Within LDA, ZrTaPt8 (Cmmm) (on the lattice of ZrTaAu8) is found to have a N(E) within ~0.2 eV of E_F of 1.396 states/eV per atom.
Ca3BiO6 (R-3) was studied in r2SCAN, where its theoretical energy gap equals 0.00 eV.
Within PBE0@PBE, wolframite-type MgWO4 (P2/c) (+1.5% uniaxial strain along [100]) is found to have a theoretical energy gap of 5.84 eV. In experiments on unstrained MgWO4 (wolframite, monoclinic, P2/c), the band gap is 4.06 eV.
Within AM05, Ba2LaTaO6 (Pmm2) (remark: doubtful: it includes the strain energy of another functional's geometry) is found to have a formation energy of -2.93 eV/atom.